DFT-HSE06 gives tantalum substituting for lead (Ta_Pb) in PbO (space group P4/nmm) (25% Ta) a theoretical largest energy gap near the Fermi level of 1.584 eV and a theoretical energy of the lowest unoccupied state relative to the highest occupied state of 0.000 eV. As measured, undoped PbO (tetragonal alpha-PbO, P4/nmm) has a band gap of 1.9 eV (optical measurement).
PBE0@PBE gives KS (space group P-62m) a theoretical largest energy gap near the Fermi level of 3.401 eV and a theoretical energy of the lowest unoccupied state relative to the highest occupied state of 3.401 eV.